With DFT (r2SCAN), we obtain for cubic Mg3Sb [Pm-3m] (ISPIN = 1) a density of 3.61 g/cm³, a cohesive energy of 2.11 eV/atom and a states at Fermi level of 0.374 per eV per atom.

With hybrid DFT (HSE06), we obtain for AgHg2GaTe4 [Pmn21] a theoretical band gap of 0.7 eV.

With r2SCAN+U, we obtain for monoclinic TiMgCu2O4 [C2/m] a density of 4.82 g/cm³ and an energy above competing phases of 25 meV/atom.

Calculations on the (110) surface plane of orthorhombic Ga2ZnGeN4 [Pmc21] with DFT (r2SCAN) yield a surface energy of 2.0 J/m2.

With r2SCAN's bands fitted to HSE06's (with spin-orbit coupling), we obtain for monoclinic Te4S [C2] a band gap of the bands used, in HSE06 with spin-orbit coupling of 0.89 eV.

Calculations on orthorhombic TiYSbO6 [Pna21] (temperature: 300) with DFT (r2SCAN) yield a lattice thermal conductivity in its best direction at 300 K by the Boltzmann equation in r2SCAN of 9.78 W/(m K), a mean lattice thermal conductivity with one isotope of each element at 300 K by the Boltzmann equation in r2SCAN of 8.42 W/(m K), a share of the heat-carrying phonons' scattering that is by four-phonon collisions at 300 K by the Boltzmann equation in r2SCAN of 2.1 %, a free path beyond which half of the heat is carried at 300 K by the Boltzmann equation in r2SCAN of 53.4 nm, a lattice thermal conductivity along a at 300 K by the Boltzmann equation in r2SCAN of 6.76 W/(m K) and a lattice thermal conductivity along b at 300 K by the Boltzmann equation in r2SCAN of 8.53 W/(m K).

With r2SCAN+U, we obtain for monoclinic bismuth vanadate [P21/c] a volume of 14 Å³/atom. Experimentally, BiVO4 (Pbcn) has a volume of 13.46 Å³/atom (diffraction).

With DFT (r2SCAN), we obtain for tetragonal BeMg3S4 [I-42m] a bulk modulus of 68 GPa.